First-principles data

r2SCAN gives K2Te (P63/mmc, No. 194) a volume per atom of 38 Å³ per atom. When K2Te (Fm-3m) is measured, the volume is 45.15 Å³/atom (diffraction). r2SCAN predicts that CuAu-type CuGaSe2 has a magnetic moment per atom of 0.0 μ_B/atom. r²SCAN+U predicts that NiScV2O8 (P-1) has a volume per atom of 12 Å³ per atom. r2SCAN gives Ti2CdN (P63/mmc, No. 194) a ΔE_f of -1.1 eV atom⁻¹. PBE gives Mn2Rh2N (I4/mmm, No. 139) a magnetic moment per atom of 0.0 μ_B/atom. r2SCAN predicts that SrGeF6 (Pna21, No. 33) has a mass per unit volume of 4.07 g cm⁻³ and an E_coh per atom of 4.67 eV atom⁻¹. PBE gives Ta4Os4Ir5Pt3 (P-42m) a volume per atom of 15 Å³ per atom. r2SCAN predicts that LiNdS2 (R-3m, No. 166) has a modulus of rigidity (G) of 25 GPa and a modulus of elasticity of 63 GPa. r²SCAN+rVV10 gives BaIn2Te4 (I422, No. 97) a magnetic moment per atom of 0.0 μ_B/atom. an independent-particle absorption spectrum (r²SCAN, shifted to HSE06's gap) gives RhVO4 (P21, No. 4) (gap: HSE06, wavelength: 589, thickness: 500) a computed blueshift of the optical absorption onset from the electronic band gap of 0.12 eV, a difference in optical absorption threshold between polarizations of 0.19 eV, an absorption coefficient at 589 nm of 28.74 per μm, a maximum theoretical power conversion efficiency (PCE) of a solar absorber layer 500 nm thick of 28.0 %, a refractive index at a wavelength of 589 nm of 4.18 and a Δn at 589 nm of 0.242. r2SCAN gives AgBaSeF (P4/nmm, No. 129) a mass per unit volume of 6.33 g cm⁻³, an E_compound − E_competing phases of -55 meV/atom and an E_coh per atom of 4.36 eV atom⁻¹. r²SCAN+U gives BeMnO2 (Pna21, No. 33) a magnetic moment per atom of 0.0 μ_B/atom. r2SCAN gives NaLiThN2 (P3m1, No. 156) a ΔE_f of -1.0 eV atom⁻¹. r2SCAN predicts that Sr4Ti2Ge3O10 (C2/m, No. 12) has a mass per unit volume of 5.44 g cm⁻³, an E_compound − E_competing phases of 170 meV/atom, an E_coh per atom of 5.64 eV atom⁻¹ and a density of states at the Fermi level of 0.08 per eV per atom. r²SCANh gives K2TiO3 (Cmc21, No. 36) a magnetic moment per atom of 0.0 μ_B/atom. HSEsol gives Cs3Au3Sb2 (R-3m) a computed smallest direct band-gap energy E_g,dir of 1.75 eV, a computed E_g^SOC of 1.58 eV, a mass per unit volume of 7.11 g cm⁻³ and an E_compound − E_competing phases of -39 meV/atom. r2SCAN gives RhAl2 (Fm-3m, No. 225) a magnetic moment per atom of 0.0 μ_B/atom. r2SCAN gives Cs4Si5 (Cm, No. 8) (NSP calculation) a ΔE_f of -0.1 eV atom⁻¹. r²SCAN+rVV10 gives SrCaO2 (Fd-3m) a volume per atom of 15 Å³ per atom. r2SCAN predicts that Tl4Hg3O4 (P2/m) has a ΔE_f of -0.6 eV atom⁻¹. DD-r²SCANH with spin-orbit coupling gives HgBrCl (P212121, No. 19) an E_g^dir − E_g (DD-r2SCANH) of 0.03 eV. r2SCAN predicts that MoB (Pnma, No. 62) has a ΔE_f of -0.5 eV atom⁻¹. In experiments on MoB (I41/amd), the formation enthalpy is -104 kJ/mol, or -0.538 eV per atom (at 298 K). r²SCAN+U gives MnCrO2(OH)2 (Cc, No. 9) a maximum spin polarization of the current over all directions of 0.0 %, a largest altermagnetic band splitting of 0.00 eV, an average AM spin splitting of 0.000 eV and an energy by which the lowest altermagnetic ordering is favored over its best non-AM competitor of -20.9 meV per magnetic atom. r2SCAN predicts that EuIr3B (Fd-3m, No. 227) has a computed band gap of 0.0 eV. optB86b-vdW predicts that BiCdO2Br (I4mm) has a mass per unit volume of 7.55 g cm⁻³ and an E_compound − E_competing phases of 48 meV/atom. r2SCAN predicts that Nb2V2C3 (R-3m, No. 166) has a ΔE_f of -0.6 eV atom⁻¹. r2SCAN predicts that MnPd2Zn (I4/mmm, No. 139) has a K_0 of 151 GPa. r2SCAN predicts that YSiF (Cmcm) has a ΔE_f of -2.3 eV atom⁻¹. HSE06+D3 predicts that KSbS2 (Fdd2, No. 43) has a computed band gap of 2.4 eV. Measurements on KSbS2 (C2/c) find a band gap of 1.67 eV (polycrystal, 300 K, database entry flagged as not calculated). r²SCAN+rVV10 predicts that 1T-CrTe2 has a volume per atom of 26 Å³ per atom. r2SCAN gives Co9Ni (P-3m1, No. 164) a maximum on-site magnetic moment of 1.95 Bohr magnetons, a μ_0M of 1.86 T, an abs(P(E_F)) of 66 % and a magnetic energy difference ΔE = E_other − E_FM (lowest-energy other order) of 56 meV per magnetic atom. rev-vdW-DF2 gives Ga2ZrI6 (P-31m, No. 162) a volume per atom of 39 Å³ per atom.